Computed values

Task: estimate the GGA-PBEsol result for V3ScN4 (space group Cmmm) (remark: without LO-TO splitting).
Answer: highest optical phonon frequency at Γ 679 cm⁻¹

Q: What does PET-OMAD-S (machine-learned potential) give for B7NP6 (space group I-4m2) (remark: without LO-TO splitting)?
A: The highest optical phonon frequency at Γ is 867 cm⁻¹.

Task: estimate the rVV10 result for PtS2Cl2 (space group C2/m) (+2.4% uniaxial strain along [010]) (remark: without LO-TO splitting).
Answer: highest optical phonon frequency at Γ 418 cm⁻¹

Task: estimate the r²SCAN result for RuCo2Si2 (space group I4/mmm) (remark: without LO-TO splitting).
Answer: highest optical phonon frequency at Γ 534 cm⁻¹

Task: estimate the GGA-PBEsol result for TaNb2TiC4 (space group Pmmm) (remark: without LO-TO splitting).
Answer: highest optical phonon frequency at Γ 662 cm⁻¹

Q: What does PET-MAD-S 1.6 (machine-learned potential) give for Ru5TaSi4 (space group P4/mmm) (2 GPa) (remark: without LO-TO splitting)?
A: The highest optical phonon frequency at Γ is 439 cm⁻¹.

Q: What does GGA-PBEsol give for Ga2B3P5 (space group Imm2) (remark: without LO-TO splitting)?
A: The highest optical phonon frequency at Γ is 729 cm⁻¹.

Task: estimate the r²SCAN result for chalcopyrite AISe (space group I-42d) ((110) biaxial strain, ε = +0.5%) (remark: without LO-TO splitting).
Answer: highest optical phonon frequency at Γ 205 cm⁻¹
In experiments on unstrained AgInSe2 (I-42d), the highest zone-centre phonon is 219 cm⁻¹ (single crystal, polarised far-infrared reflectivity at room temperature).

Task: estimate the HSE result for AlTiIrW (space group F-43m) (using the NbIrTiAl cell parameters) (remark: without LO-TO splitting).
Answer: highest optical phonon frequency at Γ 308 cm⁻¹

Task: estimate the r²SCAN result for InCuMg (space group F-43m) (remark: without LO-TO splitting).
Answer: highest optical phonon frequency at Γ 224 cm⁻¹

Q: What does r²SCAN give for Al2SSe2 (space group Imm2) (remark: without LO-TO splitting)?
A: The highest optical phonon frequency at Γ is 493 cm⁻¹.

Q: What does SOGGA11 give for ordered Hg0.75Zn0.25Te (space group Amm2) (remark: without LO-TO splitting)?
A: The highest optical phonon frequency at Γ is 165 cm⁻¹.

Q: What does GGA-PBEsol give for Cu2In4SbPTe4 (space group C222) (remark: without LO-TO splitting)?
A: The highest optical phonon frequency at Γ is 294 cm⁻¹.

Q: What does MACE-MPA-0+D3(BJ) (machine-learned potential) give for MgCdZnTe3 (space group P1) (remark: without LO-TO splitting)?
A: The highest optical phonon frequency at Γ is 253 cm⁻¹.

Q: What does MACE-MPA-0 (machine-learned potential) give for TaZr2C2 (space group C2/c) (remark: without LO-TO splitting)?
A: The highest optical phonon frequency at Γ is 603 cm⁻¹.

Q: What does PET-MAD-S 1.6 (machine-learned potential) give for GaCdSbTe (space group R3m) (remark: without LO-TO splitting)?
A: The highest optical phonon frequency at Γ is 202 cm⁻¹.

Q: What does PET-MAD-S 1.6 (machine-learned potential) give for TlLi2PO4 (space group I-42m) (-0.5% uniaxial strain parallel to [100]) (remark: without LO-TO splitting)?
A: The highest optical phonon frequency at Γ is 965 cm⁻¹.

Q: What does PET-MAD-S 1.6 (machine-learned potential) give for Ba2N2F (space group C2/c) (-2% biaxial strain in the (001) plane) (remark: without LO-TO splitting)?
A: The highest optical phonon frequency at Γ is 1331 cm⁻¹.

Q: What does HSE give for NiMgO2 (space group I41/amd) ((001)-plane biaxial strain: +2%, cell clamped out of plane) (remark: not the ground state; without LO-TO splitting)?
A: The highest optical phonon frequency at Γ is 511 cm⁻¹.

Q: What does r²SCAN give for La2MgZnN (space group P4/mmm) (at 1.5 GPa) (remark: without LO-TO splitting)?
A: The highest optical phonon frequency at Γ is 543 cm⁻¹.

Task: estimate the PET-OMAD-S+D3(BJ) (machine-learned potential) result for La4Ba2SO7 (space group R3m) ((0001) biaxial strain, ε = +1.5%) (remark: without LO-TO splitting).
Answer: highest optical phonon frequency at Γ 482 cm⁻¹

Task: estimate the SevenNet-l3i5 (machine-learned potential) result for TbCsS2 (space group P63/mmc) (remark: without LO-TO splitting).
Answer: highest optical phonon frequency at Γ 250 cm⁻¹

Q: What does GGA-PBEsol give for barium aluminum oxide (space group C2) (remark: without LO-TO splitting)?
A: The highest optical phonon frequency at Γ is 953 cm⁻¹.

Q: What does PET-OMAD-S (machine-learned potential) give for hafnium monosilicide (space group Cmcm) (remark: without LO-TO splitting)?
A: The highest optical phonon frequency at Γ is 399 cm⁻¹.

Task: estimate the r2SCAN+D3(BJ) result for BaAs2O4 (space group R-3m) (remark: without LO-TO splitting).
Answer: highest optical phonon frequency at Γ 843 cm⁻¹

Q: What does r²SCAN give for SnPb5S4Se2 (space group P-3m1) (remark: without LO-TO splitting)?
A: The highest optical phonon frequency at Γ is 228 cm⁻¹.

Task: estimate the r2SCAN+D4 result for ordered Al0.25Ga0.75Se (space group C2) (remark: without LO-TO splitting).
Answer: highest optical phonon frequency at Γ 389 cm⁻¹

Q: What does GGA-PBEsol give for In3AlPAs3 (space group Pmm2) (at 2 GPa) (remark: without LO-TO splitting)?
A: The highest optical phonon frequency at Γ is 397 cm⁻¹.

Task: estimate the PET-OMat-S (machine-learned potential) result for Pt2Co (space group Immm) (remark: without LO-TO splitting).
Answer: highest optical phonon frequency at Γ 185 cm⁻¹

Task: estimate the HSE result for Fe3Ge (space group Fm-3m) (+3% biaxial strain in the (110) plane) (remark: doubtful: the cells may be in different spin or electronic states, so their differences needn't come from the stated change; without LO-TO splitting).
Answer: highest optical phonon frequency at Γ 300 cm⁻¹

Q: What does GGA-PBEsol give for AlGa2InP4 (space group C2/m) (remark: without LO-TO splitting)?
A: The highest optical phonon frequency at Γ is 313 cm⁻¹.

Task: estimate the r²SCAN result for MgCa4Te5 (space group Immm) (remark: without LO-TO splitting).
Answer: highest optical phonon frequency at Γ 214 cm⁻¹